DFT (PBEsol) predicts that TiFe4Au [No. 216] (remark: doubtful) has a theoretical bandgap of 0.0 eV. HISS gives Y2RuAgC [P4/mmm] a theoretical bandgap of 0.0 eV. HSE06 hybrid DFT predicts that ordered InSb0.5As0.5 [No. 122] has a theoretical bandgap of 0.2 eV. In the lab, InSb0.5As0.5 (alloy, zinc blende, F-43m) shows a band gap of 0.11 eV (film, 5 K, magneto-infrared transmission). HSE06+D3(BJ) gives ScBiSb2Se2Te4 [No. 6] a theoretical bandgap of 0.9 eV.